Computed values

Task: estimate the GGA-PBEsol result for MnP-type PdSn.
Answer: volume 19.0 Å³ per atom
Experiment gives it a volume of 18.74 Å³/atom (diffraction).

Q: What does GGA-PBEsol give for TiW2Al intermetallic (Fm-3m)?
A: The volume is 15.3 Å³ per atom.

Q: What does GGA-PBEsol give for MnFe2Ni3 intermetallic (P4/mmm) (-0.5% biaxial strain parallel to (001))?
A: The volume is 10.7 Å³ per atom.

Task: estimate the MEAM (force field) result for Fe4Co intermetallic (Fmmm) (ε_[100] = -1.5%, uniaxial).
Answer: volume 11.6 Å³ per atom

Q: What does PW91 give for SnGeBi2Te5 (P1) (P1 site ordering, fraction of unlike pairs = 56%)?
A: The volume is 34.7 Å³ per atom.

Q: What does GGA-PBEsol give for NbCrN2 (P4/mmm)?
A: The volume is 9.7 Å³ per atom.

Task: estimate the r²SCAN result for HfZr2TiO8 (I-4) (+3% biaxial strain in the (001) plane).
Answer: volume 11.5 Å³ per atom

Task: estimate the optB88-vdW result for ZrPtS4 (C2/m).
Answer: volume 21.0 Å³ per atom

Task: estimate the RPBE result for La2Rh2Li intermetallic (P4/mbm).
Answer: volume 23.9 Å³ per atom

Q: What does r²SCAN give for RhAl (P-6m2)?
A: The volume is 14.0 Å³ per atom.

Task: estimate the PBEsol+D3(BJ) result for ordered SnS0.5Se1.5 (P-3m1) (P-3m1 site ordering, fraction of unlike pairs = 12%) (remark: doubtful: it relaxed to a cell whose proportions differ from the given one's by over 8%).
Answer: volume 23.3 Å³ per atom

Q: What does PET-OMat-S (machine-learned potential) give for scandium aluminum gallium nitride (Sc3AlGaN5) (Cm)?
A: The volume is 10.7 Å³ per atom.

Task: estimate the PET-OMat-S+D3(BJ) (machine-learned potential) result for ordered Cd0.5Zn0.5Te (P3m1).
Answer: volume 31.4 Å³ per atom

Task: estimate the GGA-PBEsol result for cesium sodium tin nitride (CsNaSnN2) (P-4m2).
Answer: volume 21.5 Å³ per atom

Q: What does r²SCAN give for Ru3Pt intermetallic (Pmm2)?
A: The volume is 14.0 Å³ per atom.

Task: estimate the GGA-PBE result for ScRe6Sn6 intermetallic (P6/mmm).
Answer: volume 18.9 Å³ per atom

Task: estimate the SevenNet-0 (machine-learned potential) result for YAl2BN4 (Pm).
Answer: volume 12.3 Å³ per atom

Task: estimate the GGA-PBE result for ruthenium hydride (RuH3) (R-3c) (P = 8 GPa).
Answer: volume 5.9 Å³ per atom

Task: estimate the GGA-PBE result for α-Fe.
Answer: volume 11.4 Å³ per atom
In experiments on Fe (Im-3m), the volume is 11.78 Å³/atom (diffraction).

Task: estimate the MACE-MPA-0+D3(BJ) (machine-learned potential) result for Al4TeSe2S (P3m1).
Answer: volume 25.2 Å³ per atom

Task: estimate the PET-MAD-S 1.6 (machine-learned potential) result for magnesium beryllium zinc sulfide (MgBeZn2S4) (R3m) (ε_[1-100] = -1.2%, uniaxial).
Answer: volume 18.9 Å³ per atom

Task: estimate the GGA-PBE result for yttrium tantalum oxide (YTaO4) (Pbcn).
Answer: volume 13.0 Å³ per atom
In the lab, YTaO4 (P2/c) shows a volume of 12.22 Å³/atom (diffraction).

Task: estimate the PET-MAD-S 1.6+D3(BJ) (machine-learned potential) result for 24R-SiC (R3m) (-1.5% biaxial strain in the (0001) plane).
Answer: volume 10.0 Å³ per atom
In the lab, unstrained SiC (24-layer polytype, R3m) shows a volume of 10.37 Å³/atom (diffraction).

Q: What does PET-OMat-S (machine-learned potential) give for Ti5Co11 intermetallic (P4mm)?
A: The volume is 11.9 Å³ per atom.